First-principles data

Formula	Space group	Case	expt.	Theory	Remark	Result
wurtzite indium monoantimonide(11-20) surface	-	slab thickness = 4.7 Å	InSb (F-43m): electron affinity 4.59 eV	DFT-PBE	-	electron affinity χ 3.59 eV
HgZnSe2	R3m	neutral Zn vacancy, 28-atom cell	-	DFT-r2SCAN	-	average nearest-neighbor outward relaxation at the defect site -0.059 Å; max. displacement of host atoms 0.252 Å
titanium(IV) oxide-II(100) surface	-	slab thickness = 4.6 Å	TiO2 (rutile, P42/mnm): mean surface energy 2.2 J/m² (calorimetry)	PET-OMat-S+D3(BJ) (machine-learned potential)	-	γ_surf 1.46 J m-2
InAl2P2As	P3m1	neutral In-on-As antisite, 54-atom cell, from the pure elements	-	PET-OMat-S+D3(BJ) (machine-learned potential)	-	defect formation energy 3.18 eV
ordered Ta0.25Nb0.75N	P-6m2	-	-	SevenNet-0 (machine-learned potential)	-	C44 139.0 GPa; Poisson's ratio (Hill) 0.370; polycrystalline P-wave velocity 6.589 km/s; transverse acoustic velocity vT in polycrystalline form 2.995 km/s; Debye temperature from elastic wave velocities 453.6 K
B1 lead monosulfide	-	selenium-for-sulfur substitution, 1 in every 16 substituted	-	DFT (LDA)	doubtful: it includes the strain energy of another functional's geometry	ΔE_sub 0.25 eV
Au2Cu2In3Sn	P3m1	-	-	revPBE+D3(BJ)	-	N(E) within ~0.4 eV of EF 0.388 states/eV per atom
yttrium orthoniobate(001) surface	P2/c	slab thickness = 10.6 Å	-	vdW-DF-cx	-	electron affinity χ 3.87 eV
Ti2NP(11-20) surface	R-3m	slab thickness = 7.9 Å	-	DFT (LDA)	doubtful: it includes the strain energy of another functional's geometry	γ_surf 2.21 J m-2
InGa6Sb7	Imm2	-	-	DFT-PBEsol	-	formation energy per atom -0.11 eV/atom
zinc-blende SiGe	F-43m	(110) surface, 5.9 Å film, hydrogen-capped	-	DFT-PBE	-	IP 4.75 eV
Ba2OI2	Ibam	-	-	DFT-PBE	-	bulk modulus K 21 GPa
scandium orthoniobate	Cmc21	-	-	DFT-PBE	-	formation energy per atom -3.00 eV/atom
CdZnO2	Pmc21	-	-	DFT-PBE	-	formation energy per atom -1.21 eV/atom
1T-platinum(IV) selenide	-	sheet, number of layers: 2	-	PBE+D3(BJ)	-	electron affinity χ 4.60 eV
CuAl2O2S2	Imma	arsenic-for-sulfur substitution, 1 in every 8 substituted	-	PET-OMat-S (machine-learned potential)	-	ΔE_sub 1.78 eV
Cs2NaAlCl6	Fm-3m	-	-	mBJ	-	calculated widest gap in the density of states around EF 5.853 eV; calculated E_LUMO − E_HOMO 5.853 eV
ordered CuIn0.5Al1.5	Fmm2	-	-	optB88-vdW	-	N(E) within ~0.4 eV of EF 0.333 states/eV per atom
Si5C3Ge2	P3m1	neutral carbon vacancy (site 2 of 3), supercell of 30 atoms	-	AM05	-	N(E) within ~0.4 eV of EF 0.212 states/eV per atom
orthorhombic caesium lead bromide(010) surface	-	slab thickness = 4.5 Å	CsPbBr3 (Pnma): ionisation energy 5.8 eV (film)	DFT-HSE06	-	IP 6.96 eV
calcium molybdenum oxide	-	(001) film, with a thickness of about 8 Å	-	DFT-PBEsol	-	electron affinity χ 4.10 eV
NiCu2	Immm	neutral copper vacancy, 27-atom host supercell, Cu-rich regime	-	DFT (LDA)	doubtful: it includes the strain energy of another functional's geometry	defect formation energy 1.83 eV
Mg3ZnSn2Si2O12	R3	-	-	MACE-MPA-0+D3(BJ) (machine-learned potential)	-	volume per atom 10.2 Å³ per atom
Ni2Cu5	C2/m	-	-	MEAM (force field)	-	lowest zone-centre optic mode frequency (negative when imaginary) 112.6 1/cm
TiP-type hafnium monophosphide	-	-	-	PET-OMat-S (machine-learned potential)	-	formation energy per atom -1.31 eV/atom
GaAlN2	R-3m	(11-20) surface, 7.3 Å film	-	rSCAN	-	electron affinity χ 4.66 eV
ordered MgCl1.5Br0.5(11-20) surface	P-6m2	slab thickness = 10.8 Å	-	revTPSS	-	IP 6.69 eV
Ge2Si4C	Cm	gallium-for-germanium substitution (next to 2 Ge and 2 Si), 8.33% Ga doping	-	DFT-r2SCAN	-	N(E) within ~0.4 eV of EF 0.063 states/eV per atom
ordered In0.2Al0.8Sb	R3m	-	-	PET-OMat-S (machine-learned potential)	-	Hill shear modulus 24.98 GPa; E_Hill 63.24 GPa; C11 82.15 GPa; C12 28.65 GPa; C13 23.19 GPa; C33 91.33 GPa
AgCuAl2(110) surface	Pmmm	slab thickness = 6.1 Å	-	DFT-PBEsol	-	N(E) within ~0.2 eV of EF 0.356 states/eV per atom
GeSi11	P3m1	neutral native germanium interstitial, 48-atom host supercell, Si-rich regime	-	DFT-PBEsol	doubtful	defect formation energy 2.15 eV
AuCu3Sn4	P-3m1	-	-	DFT-PBEsol	-	N(E) within ~0.2 eV of EF 0.322 states/eV per atom